{"formula": "orthorhombic CoFe2", "sg": "Fmmm, orthorhombic", "case": "under biaxial strain of +0.75% in the (010) plane", "xc": "DFT-LDA", "magnetic moment [μB/atom]": 2.30}
{"formula": "cubic Sn3MnTe4", "sg": "Pm-3m, cubic", "xc": "r2SCAN meta-GGA", "largest spin moment on one atom [μB]": 4.613}
{"formula": "B2 MgLu", "sg": "Pm-3m", "xc": "WC", "density of states within about 0.2 eV of the Fermi level [states/eV per atom]": 1.131, "mean Fermi velocity [10⁵ m/s]": 3.480, "Drude plasma energy (mean over directions) [eV]": 4.596, "resistivity times mean free path, ρλ (mean over directions) [10⁻¹⁶ Ω m²]": 10.21}
{"formula": "Heusler SnNi2Mn", "sg": "Fm-3m, cubic", "xc": "DFT (PBEsol)", "density of states within about 0.2 eV of the Fermi level [states/eV per atom]": 0.658, "mean Fermi velocity [10⁵ m/s]": 4.405, "spin polarisation near the Fermi level [%]": -27.73, "largest spin moment on one atom [μB]": 3.466}
{"formula": "trigonal PtCs2Ge2", "sg": "P-3m1, trigonal", "xc": "DFT (PBE)", "volume [Å³/atom]": 47.8}
{"formula": "orthorhombic ordered Ga0.5Al0.5As0.5P0.5", "sg": "Pmm2, orthorhombic", "xc": "DFT (PBEsol)", "remark": "without LO-TO splitting", "highest zone-center phonon [cm-1]": 422}
{"formula": "monoclinic InScO3", "sg": "Cm, monoclinic", "xc": "mBJ", "remark": "doubtful", "hole mass (harmonic mean over directions) [m_e]": 2.381}
{"formula": "cubic Sn2Ir", "sg": "Fm-3m, cubic", "xc": "DFT (PBEsol)", "lattice constant a [Å]": 6.337, "density [g/cm³]": 11.21, "mean distance to the nearest neighbour [Å]": 2.744, "shortest distance from Sn to its first shell of neighbours [Å]": 2.744, "longest distance from Sn to its first shell of neighbours [Å]": 2.744, "lab value": "a = 6.338 Å (fluorite type)"}
{"formula": "tetragonal palladium sulfide", "case": "at 12 GPa", "xc": "MACE-MPA-0 (machine-learned potential)", "volume [Å³/atom]": 16.6, "lab value": "PdS (P42/m) at ambient pressure: volume = 17.08 Å³/atom (diffraction)"}
{"formula": "zinc-blende ZnS", "case": "under biaxial strain of +0.75% in the (110) plane", "xc": "PBEsol+D3(BJ)", "calculated smallest direct gap [eV]": 2.347, "lab value": "unstrained ZnS (sphalerite, F-43m): band gap = 3.6 eV"}
{"formula": "BaCaHf2O6", "sg": "Fm-3m", "xc": "DFT (PBEsol)", "volume [Å³/atom]": 13.8}
{"formula": "rhombohedral Ni2ZrSrSb2", "sg": "R3m, rhombohedral", "xc": "DFT (PBE)", "density of states within about 0.2 eV of the Fermi level [states/eV per atom]": 0.227}